Crystal	Space group	System	Method	Average volume per atom [A^3/atom]	lab value
O1 S1 Sr2	Pmma, #51	-	r2SCAN meta-GGA	22	-
C$_8$H$_4$Cl$_2$N$_2$	C2/c, #15	8 GPa	PET-MAD-S 1.6+D3(BJ) (machine-learned potential)	9	C8H4Cl2N2 (C2/c) at ambient pressure: volume 12.25 Å³/atom (120 K, diffraction)
Mg2GeO4	I4/mmm	-	HSE06 hybrid DFT	10	Mg2GeO4 (Fd-3m): volume 10.01 Å³/atom (diffraction)
Ir5 P5 Ta4	I$\bar{4}$, #82	6 GPa	HSE06 hybrid DFT	17	-
N1 Zr6	P$\bar{3}$1m, #162	under uniaxial strain of +0.5% in the [11$\bar{2}$0] direction	r2SCAN meta-GGA	21	-
Br4 H1 K5	R$\bar{3}$m, #166	-	r2SCAN meta-GGA	34	-
Y2Ag2ZrTiS8	C2/m	-	r2SCAN meta-GGA	23	-
CsGeSbCl6	P312	-	r2SCAN meta-GGA	36	-
Co1 Cu1 Nb1	P6$_3$/mmc, #194	-	HSE12	13	-
hexagonal WO$_3$	P6/mmm, #191	-	HSE06 hybrid DFT	15	volume 14.99 Å³/atom (diffraction)
Bi2 I1 O4 Yb1	P4/mmm, #123	-	MACE-MPA-0 (machine-learned potential)	20	volume 17.92 Å³/atom (diffraction)
Hf3 Ni4 Ti3 Zn2	I4mm, #107	I4mm site ordering, fraction of unlike pairs = 44%	DFT (PBEsol)	15	-
SnC2N2O2	P-1	-	r2SCAN+rVV10	15	-
Ag4Sb	C2/m	-	r2SCAN meta-GGA	19	-
Cu2CrGeSe4	Pmn21	-	DFT (PBEsol)	22	-
Lu1 Sc1 Si2	Amm2, #38	-	r2SCAN+D3(BJ)	19	-
Hg6 S4 Se1 Te1	Cm, #8	-	PET-OMat-S (machine-learned potential)	29	-
TiHf2VO8	C222	+2% biaxial strain in the (100) plane	CHGNet 0.3.0 (machine-learned potential)	13	-
Hg1 Te1	P6$_3$/mmc, #194	-	optPBE-vdW	38	Hg1 Te1 (F-43m): volume 33.85 Å³/atom (diffraction)
K1 La1 O6 Sn2	P4/mmm, #123	under uniaxial strain of -2.4% in the [100] direction	r2SCAN meta-GGA	13	-
tetragonal BiOI	P4/nmm	-	r2SCAN+D3(BJ)	25	volume 24.16 Å³/atom (diffraction)
Cu3 S4 Zr1	P$\bar{4}$3m, #215	-	DFT (PBEsol)	20	-
B2 Np1 Si1	R$\bar{3}$m, #166	-	DFT (PBEsol)	15	-
HfNb2Pd15Si3	Cmmm	+0.8% uniaxial strain along [010]	DFT (PBEsol)	15	-
C$_4$H$_{10}$N$_4$O$_2$	P$\bar{1}$, #2	1 GPa	r2SCAN+D3(BJ)	8	C4H10N4O2 (P-1) at ambient pressure: volume 8.77 Å³/atom (295 K, diffraction)
C4 Ge3 Si1	Pm, #6	-	r2SCAN meta-GGA	12	-
CaCu3Si2	P6/mmm	-	SevenNet-l3i5 (machine-learned potential)	15	-
Ca1 Co1 Ge1	P4/nmm, #129	6 GPa	AM05	17	-
Ge2 S6 Se4 Sn3	P3m1, #156	-	PET-OMat-S+D3(BJ) (machine-learned potential)	23	-
SnS2	R-3m	-2.4% uniaxial strain along [1-100]	DFT-LDA	22	-
Ga3 N2 Sb1	R3, #146	-	PET-OMat-S (machine-learned potential)	18	-
Hf3 N6 Ta2 W1	P3m1, #156	-	PET-MAD-S 1.6 (machine-learned potential)	11	-